Computed values

## Rb2CsScF6 (No. 87), -2.4% biaxial strain in the (110) plane
LAK results
calculated band gap: 6.65 eV

## TiWNi3Al3 (No. 160)
PET-OMat-S (machine-learned potential) results
energy of formation: -0.29 eV per atom

## calcium titanium trioxide (No. 221), on the lattice of PbTiO3
DFT (PBEsol) results
remark: without LO-TO splitting
top optical phonon: 514 cm⁻¹

## In7P5As2 (C2), C2 order with 48% unlike pairs
GFN1-xTB (tight binding) results
elastic Debye temperature: 231.5 K

## SbGa4P3As2 (No. 160)
PET-OMat-S (machine-learned potential) results
volume: 24.0 Å³ per atom

## CdZn5S6 (No. 156)
MACE-MPA-0+D3(BJ) (machine-learned potential) results
volume: 20.4 Å³ per atom

## Ca6N2SbAs (Fm-3m), -1.2% biaxial strain in the (110) plane
PET-OMat-S (machine-learned potential) results
energy relative to the unstrained cell: 2.953 meV/atom
mean in-plane stress, positive in tension: -1.790 GPa

## cadmoselite (cadmium(II) selenide), -0.8% biaxial strain in the (0001) plane
PW91 results
lowest optical phonon at the zone centre (negative if imaginary): 30.27 cm⁻¹

## Au3NiCu4Sn4 (No. 38)
DFT (PBEsol) results
density of states within about 0.4 eV of the Fermi level: 0.332 states/eV per atom

## C15 NbCo2
DFT (PBEsol) results
density of states within about 0.2 eV of the Fermi level: 1.562 states/eV per atom
largest spin moment on one atom: 0.000 μB

## alpha-PbO2-type tin(IV) oxide
DFT (PBEsol) results
elastic Debye temperature: 495.6 K
experiment: SnO2 (P42/mnm): Debye temperature = 570 K

## NaCuI2 (P4/mmm)
DFT (PBE) results
volume: 28.5 Å³ per atom

## TiBiFe2O6 (No. 146), at 1.5 GPa
PET-OMat-S (machine-learned potential) results
remark: not the ground state
volume: 12.0 Å³ per atom

## TiTa8AlC6 (P-6m2), -3% uniaxial strain along [11-20]
DFT (PBE) results
remark: doubtful: the cells may differ in a second way, such as a distortion that only some of them made, so their differences needn't come from the stated change
mean distance to the nearest neighbour: 2.271 Å
shortest distance from Ti to its first shell of neighbours: 2.943 Å

## CdSn3O4 (P4mm)
r2SCAN+D3(BJ) results
mean electron mass: 0.93 electron masses

## ScAl3O6 (No. 8), on the lattice of ScGa3O6
mBJ results
remark: doubtful
mean electron mass: 1.94 electron masses

## InAlO3 (No. 161)
MACE-MPA-0 (machine-learned potential) results
shear modulus (Hill average): 91.25 GPa
Young's modulus (Hill average): 231.6 GPa
elastic constant C11: 344.3 GPa
elastic constant C12: 148.2 GPa
elastic constant C13: 84.69 GPa
elastic constant C33: 231.4 GPa

## CsNaPb2Cl6 (No. 123)
WC results
mean electron mass: 0.27 electron masses

## CaNi2As2 (No. 139)
SevenNet-0 (machine-learned potential) results
energy of formation: -0.69 eV per atom

## In5GaSb6 (No. 115)
PET-MAD-S 1.6+D3(BJ) (machine-learned potential) results
shear modulus (Hill average): 22.73 GPa
Young's modulus (Hill average): 58.41 GPa
elastic constant C11: 80.02 GPa
elastic constant C12: 19.51 GPa
elastic constant C13: 35.95 GPa
elastic constant C33: 65.00 GPa

## VSSe (No. 156), -1% biaxial strain in the (0001) plane
PBE+D3(BJ) results
strain normal to the (0001) plane: 0.788 %

## MnTa (No. 65)
RPBE results
net moment: 0.27 μB per atom

## In2GaPAs2 (No. 44)
r2SCAN meta-GGA results
remark: without LO-TO splitting
top optical phonon: 323 cm⁻¹

## Mn2PCl (No. 166)
SevenNet-0 (machine-learned potential) results
remark: not the ground state
energy of formation: -0.36 eV per atom

## Sn4GeS5Se5 (No. 156), -1% uniaxial strain along [11-20]
PBE+D3(BJ) results
lattice constant a: 3.707 Å
lattice constant c: 29.47 Å
density: 5.252 g/cm³
mean distance to the nearest neighbour: 2.611 Å
shortest distance from Ge to its first shell of neighbours: 2.497 Å
longest distance from Ge to its first shell of neighbours: 2.527 Å

## Sn2Si2CGe3 (No. 38), +0.5% uniaxial strain along [010]
DFT (PBEsol) results
density of states within about 0.2 eV of the Fermi level: 0.193 states/eV per atom
energy relative to the unstrained cell: 0.063 meV/atom
uniaxial stress, positive in tension: 0.298 GPa

## MgW (No. 65), -0.75% biaxial strain in the (001) plane
DFT (PBEsol) results
longest distance from Mg to its first shell of neighbours: 3.319 Å
strain normal to the (001) plane: 0.330 %

## TiS2 (P63/mmc)
DFT-LDA results
volume: 17.7 Å³ per atom
experiment: TiS2 (C2/m): volume = 39.12 Å³/atom (diffraction)

## Al5In3P2N2Sb4 (No. 8)
PET-OMat-S (machine-learned potential) results
energy of formation: -0.16 eV per atom

## AlPb2NbO6 (No. 38), Amm2 order with 67% unlike pairs
DFT (PBE) results
remark: doubtful
mean electron mass: 1.44 electron masses

## InB2N3 (No. 187)
PBEsol+D3 results
remark: doubtful: it includes the strain energy of another functional's geometry
energy of formation: 0.03 eV per atom

## AlCu (No. 123), -1.5% uniaxial strain along [110]
EAM (force field) results
remark: doubtful: it relaxed to a cell whose proportions differ from the given one's by over 8%
volume: 12.6 Å³ per atom
experiment: unstrained AlCu (C2/m): volume = 14.03 Å³/atom (diffraction)